DFT results

Within WC, CePtGa3 [I-4m2] is found to have a formation energy of -0.68 eV/atom. Er12Mn2Sn3 [I4/mmm] was studied in PBE, where its formation energy equals -0.29 eV/atom. Within rev-vdW-DF2, Mg2CdSnO4 [Pmm2] is found to have a formation energy of -1.76 eV/atom. Within PET-OMat-S (machine-learned potential), Ir2Cu [I4/mcm] is found to have a formation energy of 0.40 eV/atom. Within PBEsol, SnWO5 [Pm] is found to have a formation energy of -1.83 eV/atom. Within r2SCAN, ordered Sn0.5Ge0.5O2 [P321] is found to have a formation energy of -1.55 eV/atom. AgInI4 [P-3m1] was studied in PBE+D3(BJ), where its formation energy equals -0.55 eV/atom. V2Hf2S7Se [P3m1] was studied in PBEsol (remark: doubtful: it includes the strain energy of another functional's geometry), where its formation energy equals -1.25 eV/atom. Within PBEsol, Sr3GaNbO7 [I4mm] is found to have a formation energy of -2.80 eV/atom. LaAuAl3 [I4mm] was studied in r2SCAN, where its formation energy equals -0.73 eV/atom. Within PBEsol, PbSi5C6 [P3m1] is found to have a formation energy of 0.16 eV/atom. InSb [P4/mmm] was studied in r2SCAN+rVV10, where its formation energy equals 0.03 eV/atom. In the lab, InSb (F-43m) shows a formation enthalpy of -30.5 kJ/mol.